With r2SCAN+D4, we obtain for the (010) surface of CsLiCdO2 (P-1) (16.9 Å film) a CBM depth below vacuum of 1.97 eV. Calculations on a (110)-oriented surface of CoNiCu$_{3}$Al$_{5}$ (P4mm, #99) (6.2 Å thick film) with DFT-PBEsol yield a surface energy γ of 1.52 J/m2. Calculations on Sb$_{6}$Se$_{6}$TeS$_{2}$ (Cm, #8) with MACE-MPA-0+D3(BJ) (machine-learned potential) yield a G$_{VRH}$ of 14.61 GPa, a Young's modulus E in the Hill approximation of 38.18 GPa, a highest Γ-point phonon frequency of the simulation cell of 238.8 1/cm, an alloy formation enthalpy from the R3m parent compounds Sb$_{2}$Se$_{2}$Te and Sb$_{2}$Se$_{2}$S of 7.249 meV per atom and a Poisson's ratio (Hill) of 0.306. With AM05, we obtain for In incorporated on the Nb sublattice in fergusonite yttrium niobate (C2/c, #15) (1-in-4 replacement) a calculated width of the largest electronic gap close to E$_{F}$ of 3.422 eV and a calculated HOMO-LUMO energy gap ΔE$_{HL}$ of 0.059 eV. In the lab, undoped YNbO4 (monoclinic fergusonite, C2/c) shows a band gap of 4.55 eV (powder, UV-vis diffuse reflectance). Calculations on a (010)-oriented surface of GdSeO$_{3}$Cl (Pnma, #62) (10.5 Å thick film) with hybrid DFT (HSE06) yield a CBM depth below vacuum of 2.50 eV. Calculations on Cu$_{2}$SiTe$_{3}$ (Cm, #8) with DFT (r2SCAN) yield an a of 7.263 angstrom, a lattice constant b of 12.50 angstrom, a length of lattice vector c of 4.230 angstrom, a D$_{calc}$ of 5.720 g cm⁻³, an average distance from each atom to its closest neighbor of 2.537 angstrom and a mean Si–neighbor distance (4 nearest neighbors) of 2.584 angstrom. Experimentally, Cu2SiTe3 (cubic) has a density of 5.47 g/cm³ (possibly tetragonal). With DFT-PBEsol, we obtain for Rb2Cs2Au8AsP3 (C222) (remark: doubtful) a refractive index at 589 nm of 2.932. With DFT (r2SCAN), we obtain for Si substituting for In (site 2 of 2) in KInBr3 (P-3) (1 in 8) a net spin magnetic moment per cell of 1 μ_B and a largest local spin magnetic moment μ$_{spin}$ of 0.240 μ_B. Calculations on Zr substituting for Ba in Ba2CuO3 (Immm) (1 in 10) with DFT (r2SCAN) yield an a of 3.653 angstrom, a lattice constant b of 4.043 angstrom, a length of lattice vector c of 13.46 angstrom, an average distance from the dopant site to its 7 nearest neighbors of 2.272 angstrom and a relative change in mean atomic volume of -2.637 %. With DFT-PBEsol, we obtain for N incorporated on the O sublattice (3-fold site) in Na$_{2}$CoSnO$_{4}$ (P2/m, #10) (1-in-16 replacement) (remark: doubtful) a substitution energy of 2.99 eV. Calculations on Ti$_{4}$Cu$_{4}$Al$_{23}$Ga (Fmmm, #69) with HISS yield a density of states within about 0.4 eV of the Fermi energy of 0.232 states/eV per atom. With DFT-PBEsol, we obtain for a (11$\bar{2}$0)-oriented surface of HfZrN (P3m1, #156) (11.3 Å thick film) a surface energy γ of 2.25 J/m2. With hybrid DFT (HSE06), we obtain for a (11$\bar{2}$0)-oriented surface of sodium peroxide (P6$_{3}$/mmc, #194) (5.5 Å thick film) an average distance from each atom to its closest neighbor of 1.874 angstrom, a film thickness measured between the outermost atomic centers of 3.841 angstrom and a shortest interatomic distance of 1.502 angstrom. Calculations on RbCoBiCl$_{6}$ (P312, #149) with SevenNet-0 (machine-learned potential) yield a bulk modulus B$_{0}$ of 19 GPa. With hybrid DFT (HSE06), we obtain for Cd$_{4}$HgSSe$_{4}$ (Imm2, #44) a calculated direct band gap of 1.184 eV. Calculations on Sr incorporated on the Cs sublattice in Cs$_{2}$InF$_{5}$ (P4/mmm, #123) (1-in-8 replacement) with DFT (LDA) (remark: doubtful: it includes the strain energy of another functional's geometry) yield a substitution energy of -0.46 eV. Calculations on neutral antisite Mo on the Te sublattice (site 1 of 4) in TiMo$_{3}$Te$_{8}$ (Cm, #8) (24-atom host supercell, chemical potentials taken from the elemental phases) with MACE-MPA-0 (machine-learned potential) (remark: doubtful: it includes the strain energy of another functional's geometry) yield an energy of formation of 3.44 eV. Calculations on a (010)-oriented surface of CeIrSb (Pnma, #62) (4.5 Å thick film) with DFT-PBEsol yield a surface energy γ of 1.13 J/m2. With vdW-DF-cx, we obtain for the neutral Sn self-interstitial in Hf$_{2}$Sn$_{3}$S$_{4}$Se$_{6}$ (P3m1, #156) (45-atom host supercell, chemical potentials taken from the elemental phases) (remark: doubtful: it includes the strain energy of another functional's geometry) an energy of formation of 0.41 eV. With DFT-PBEsol, we obtain for a neutral missing Pd atom in W$_{2}$Ir$_{9}$Pd (P4/mmm, #123) (48 atoms/cell) a density of states within about 0.4 eV of the Fermi energy of 0.698 states/eV per atom. With DFT (LDA), we obtain for Pb incorporated on the Bi sublattice in NiBi$_{2}$ (Pa$\bar{3}$, #205) (1-in-16 replacement) (remark: doubtful: it includes the strain energy of another functional's geometry) a substitution energy of 0.27 eV. Calculations on the (10-10) surface of NiSn (P63/mmc) (13.6 Å film) with DFT (r2SCAN) yield an average distance from each atom to its closest neighbor of 2.537 angstrom, a film thickness measured between the outermost atomic centers of 12.06 angstrom and a shortest interatomic distance of 2.487 angstrom. Calculations on Rb$_{2}$MnCu$_{2}$Te$_{4}$ (C2/m, #12) with PET-OMat-S (machine-learned potential) yield a lowest optical-branch frequency at the BZ center (negative for an imaginary mode) of 30.09 1/cm. Calculations on a neutral As-on-Se antisite (site 1 of 2) in Y4AuAsSe2 (P2/m) (32-atom cell, from the pure elements) with hybrid DFT (HSE06) (remark: doubtful: it includes the strain energy of another functional's geometry) yield an energy of formation of 0.63 eV.